DFT results

Compound & Symmetry & Case & Functional & Calculated band gap [eV] & expt. \\
\hline
zircon-type LuVO4 & I41/amd & at 9 GPa & GGA-PBEsol & 2.9 & LuVO4 (I41/amd) at ambient pressure: band gap 3.79 eV (normal-incidence reflectance maximum) \\